TaNbCrFe in P4mm by GGA-PBEsol => formation energy from the elements -0.09 eV/atom
Fe3Ni in Fm-3m by GAM => total magnetic moment per atom 2.29 Bohr magnetons per atom
ordered Ta0.5Nb0.5Ge2 (110) in C2/m, 9.4 Å thick layer by TM => mean density of states in a window of roughly ±0.2 eV centred on EF 0.551 states/eV per atom
MoPt3Ni3 in P63/m, neutral Mo vacancy (V_Mo), supercell of 28 atoms by r²SCAN => average nearest-neighbor outward relaxation at the defect site 0.004 angstrom, maximum atomic displacement in the host lattice 0.042 angstrom
YVO3 in Pnma, (001) surface, 10.4 Å film by GGA-PBEsol => calculated E_gap 0.00 eV [experiment: bulk YVO3 (orthorhombic perovskite, G-type spin and C-type orbital order, Pnma): band gap = 1.5 eV (single crystal, 10 K, reflectivity with Kramers-Kronig analysis)]
tetragonal BaO2 in I4/mmm, (100) surface, 9.4 Å film by GGA-PBEsol => surface formation energy 1.05 J/m²
MnNb2S6, freestanding sheet by r²SCAN => workfunction 5.90 eV
Ca2AgIn, (100)-oriented film, slab thickness ca. 10 Å, Miller indices {110} referred to the underlying cubic lattice by r²SCAN (remark: doubtful) => mean density of states in a window of roughly ±0.2 eV centred on EF 0.664 states/eV per atom
SrCu3O4 in Cmmm, neutral Sr-on-Cu antisite (Sr_Cu) (site 2 of 2), supercell of 32 atoms by r²SCAN+D3(BJ) (remark: doubtful) => cell spin magnetic moment 3 μ_B, largest local spin magnetic moment μ_spin 0.586 μ_B
PdCu2Sn4 in R-3m, (10-11) surface, 3.7 Å film by r²SCAN => surface formation energy 0.64 J/m²
HfTaAl4 in F-43m, neutral Al-on-Ta antisite, 24-atom cell by HSE => mean density of states in a window of roughly ±0.4 eV centred on EF 0.331 states/eV per atom
La2AgSn2 (100) in P4/mbm, 15.2 Å thick layer by GGA-PBEsol => workfunction 2.99 eV
YWN2 in Pnma, C at the N position (C_N) (next to 3 W and 3 Y), site fraction 1/16 by r²SCAN+D3(BJ)-ATM => calculated energy separation between the highest filled and lowest empty states 0.000 eV
Cs3AgF4 (100) in Immm, 10.1 Å thick layer by HSE => calculated Eg (direct) 3.112 eV
MgSn3O4, neutral Mg vacancy in a sheet, 32-atom cell by HSE (remark: doubtful) => valence band maximum below the vacuum level 5.76 eV
Rb2CuAuIBr5 in Fmm2 by PBE0 (remark: doubtful: it includes the strain energy of another functional's geometry) => ΔE_mix vs. I4/mmm Rb2CuAuI6 and I4/mmm Rb2CuAuBr6 -0.699 meV per atom
DyAl, (110) film, about 10 Å thick, with Lu for the outermost Dy by r²SCAN => calculated E_gap 0.00 eV
La3W2N6 in I4/mmm by r²SCAN+SOC (remark: doubtful: it includes the strain energy of another functional's geometry) => formation energy from the elements -1.30 eV/atom
ordered Cd0.625Hg0.25Zn0.125S in P1, neutral interstitial Cd (Cd_i), 32-atom cell, μi = μi(pure element) by r²SCAN+rVV10 (remark: doubtful: it includes the strain energy of another functional's geometry) => energy of formation 0.60 eV
Ti2Al3 (100) in I4/mmm, 8.3 Å thick layer by optB86b-vdW => workfunction 3.81 eV
TiRu2Ni3Al4 in P4mm by GGA-PBEsol (remark: without LO-TO splitting) => highest phonon wavenumber at q = 0 (without LO–TO splitting) 384 cm⁻¹
Y6AlTe2 (10-10) in P-62m, 21.3 Å thick layer by HSE => mean density of states in a window of roughly ±0.2 eV centred on EF 0.790 states/eV per atom
BaVF6 in R-3m, (11-20) surface, 11.1 Å film by r²SCAN+rVV10 => total magnetic moment per atom 0.12 Bohr magnetons per atom
PtAu5Cu6 (001) in Immm, 11.8 Å thick layer by PET-OMat-S (machine-learned potential) => surface formation energy 1.18 J/m²